Computed values

- Ba2CaCu2Tl2O8 (I4/mmm), at 8 GPa: SG4 DOS near E_F (about ±0.4 eV) 0.154 states/eV per atom
- orthorhombic Hf3Sc3Rh4In6 (Amm2): DFT (PBEsol) DOS near E_F (about ±0.4 eV) 0.556 states/eV per atom
- AlB2-type MnB2 (P6/mmm), +1.12% shear strain between [1-100] and [0001]: AM05 DOS near E_F (about ±0.4 eV) 0.275 states/eV per atom, highest spin moment of any atom 2.356 μ_B; vs measured: unstrained MnB2 (P6/mmm): ordered moment = 2.6 μB (powder, for Mn, neutron diffraction)
- orthorhombic CdCu2O3 (Pmmn): DFT-LDA DOS near E_F (about ±0.4 eV) 0.293 states/eV per atom
- orthorhombic ordered NbSe0.5S0.5 (Fmm2): OFR2 DOS near E_F (about ±0.4 eV) 0.677 states/eV per atom
- cubic Bi2Ir2O7 (Fd-3m), -1.5% biaxial strain parallel to (111): r2SCAN meta-GGA DOS near E_F (about ±0.4 eV) 0.326 states/eV per atom, E_strained − E_unstrained 6.373 meV/atom, average in-plane stress (σ_xx + σ_yy)/2 (tensile > 0) -5.324 GPa
- NbMo3Se5Te3 (P3m1): DFT-LDA DOS near E_F (about ±0.4 eV) 0.268 states/eV per atom, highest spin moment of any atom 0.000 μ_B
- Sn9Si7 (P3m1), -0.75% biaxial strain in the (0001) plane: HSE06 hybrid DFT DOS near E_F (about ±0.4 eV) 0.113 states/eV per atom